Al<sub>3</sub>P<sub>2</sub>As in Imm2, orthorhombic by PBEsol -> calculated widest gap near the Fermi level 1.299 eV, calculated gap between filled and empty levels 1.299 eV
SrZn<sub>2</sub>P<sub>2</sub> in P-3m1, trigonal, As atom occupying a P lattice site, 1/12 substitution by HSE06 -> calculated widest gap near the Fermi level 1.428 eV, calculated gap between filled and empty levels 1.428 eV [measured: undoped SrZn2P2 (P-3m1): band gap 1.7 eV (powder, diffuse reflectance)]
ScZnAlO4 in R3m, neutral Zn vacancy, 28-atom cell by PBE0 -> calculated widest gap near the Fermi level 4.032 eV, calculated gap between filled and empty levels 1.732 eV, net spin moment of the cell 2 μB, largest spin moment on one atom 0.525 μB
Al<sub>2</sub>TaVO<sub>8</sub> in Cm, monoclinic, neutral O vacancy (site 5 of 8), 36-site supercell by r2SCAN -> calculated widest gap near the Fermi level 1.860 eV, calculated gap between filled and empty levels 0.513 eV
KAgGeF6 in F-43m, Sb substituting for Ge, 1 in 4 by PBE -> calculated widest gap near the Fermi level 1.553 eV, calculated gap between filled and empty levels 0.000 eV
MgZnO2 in R3m, under +3% of biaxial strain in the (0001) plane ({111} on the underlying cubic axes) by PBE0@PBE -> calculated widest gap near the Fermi level 3.974 eV, calculated gap between filled and empty levels 3.974 eV [measured: MgZnO2 (alloy, P63mc): band gap 4.5 eV (film)]
ordered Ga<sub>0.4</sub>Al<sub>0.6</sub>Sb in C2, monoclinic by PBEsol -> calculated widest gap near the Fermi level 0.847 eV, calculated gap between filled and empty levels 0.847 eV
SrMg<sub>2</sub>Sb<sub>2</sub> in P-3m1, trigonal, Cd atom occupying a Mg lattice site, 1/12 substitution by r2SCAN0 -> calculated widest gap near the Fermi level 2.416 eV, calculated gap between filled and empty levels 2.416 eV